First-principles data

TaZr2HfSe8 (P2/m, monoclinic), sulfur substituting for selenium (S_Se) (site 3 of 4), 1 of 16 replaced
functional: HSE
density of states within about 0.4 eV of the Fermi level: 0.237 states/eV per atom

Ga3Zn4Ba2Si (P-4m2, tetragonal)
functional: r²SCAN
lattice constant a: 4.455 Å
lattice constant c: 10.90 Å

MnBaCO3F2 (P63/m, hexagonal), strontium substituting for barium (Sr_Ba), 1 of 6 replaced
functional: LDA+U
net spin moment of the cell: 30 μB
largest spin moment on one atom: 4.620 μB

AuPt2Sr6(11-20) (P-31m, trigonal), 11.1 Å thin film
functional: SOGGA
remark: doubtful: it includes the strain energy of another functional's geometry
surface energy: 0.64 J/m2

GaCuSr2 (R3m, rhombohedral), calcium substituting for strontium (Ca_Sr) (site 1 of 2), 1 of 14 replaced
functional: HSE
substitution energy: -0.01 eV

AlBiO3, (100) thin film, thickness ≈ 8 Å, indices referred to the ordered cell, Sc substituted for the outermost Bi
functional: HSE
computed band gap: 3.83 eV

V3Mo4 (I4/mmm), (100) surface, 7.6 Å film
functional: BEEF-vdW
remark: doubtful: it includes the strain energy of another functional's geometry
surface energy: 3.23 J/m2

NiCu (I41/amd), (001) surface, 5.2 Å film
functional: HSE
density of states within about 0.2 eV of the Fermi level: 0.169 states/eV per atom
spin polarisation near the Fermi level: 36.59 %
largest spin moment on one atom: 0.960 μB

Si7C2Ge5 (C2, monoclinic), tin substituting for silicon (Sn_Si) (site 4 of 4), 1 of 21 replaced
functional: LDA
remark: doubtful: it includes the strain energy of another functional's geometry
substitution energy: 0.68 eV

Zn4PtY5 (P4/mmm, tetragonal)
functional: PET-OMat-S (machine-learned potential)
bulk modulus: 64 GPa

AuNiPd2(110) (P4/mmm, tetragonal), 7.9 Å thin film
functional: optB86b-vdW
net moment: 0.36 μB/atom

CdAs2 (I4122), Zn substituting for Cd, 1 in 8
functional: HSEsol
computed widest gap near the Fermi level: 0.857 eV
computed gap between filled and empty levels: 0.857 eV
observed: undoped CdAs2 (I4122): band gap 0.99 eV (300 K, optical absorption)